Simulation summary

Calculations on Ge₃SiO₈ (space group #148) with GW (G₀W₀@PBE) yield a theoretical minimum direct energy gap of 3.423 eV.
With SevenNet-0 (machine-learned potential), we obtain for MgGa₅P₄ (space group #160) a bulk modulus K of 56 GPa.
Calculations on H2O (space group C2221) with MACE-MPA-0+D3(BJ) (machine-learned potential) yield a volume per atom of 8.5 Å³ per atom. Measurements on it find a volume of 8.13 Å³/atom (diffraction).
With PBE, we obtain for cubic diamond (C) (-3% uniaxial strain along [001], other dimensions held) an average nearest-neighbor distance ⟨d_NN⟩ of 1.531 Å, a shortest bond length from C to its first coordination sphere of 1.531 Å and a maximum first-shell C–neighbour separation r_max of 1.531 Å.
Calculations on MgZnSi₂O₆ (space group #146) with SevenNet-0 (machine-learned potential) yield a VRH shear modulus G of 87.61 GPa, a modulus of elasticity (Hill average) of 225.9 GPa, a C11 of 396.1 GPa, a C12 of 147.9 GPa, a C13 of 69.88 GPa and a C33 of 282.8 GPa.
Calculations on Pb₂SnTiO₆ (space group #99) with HSE06 yield a theoretical VBM–CBM gap of 2.93 eV.
With PET-OMat-S (machine-learned potential), we obtain for CeNiGa (space group P-62m) a volume per atom of 18.4 Å³ per atom.
With PET-OMAD-S+D3(BJ) (machine-learned potential), we obtain for ZrCl₄ (space group #13) a volume per atom of 25.6 Å³ per atom. Measurements on ZrCl4 (P2/c) find a volume of 27.82 Å³/atom (diffraction).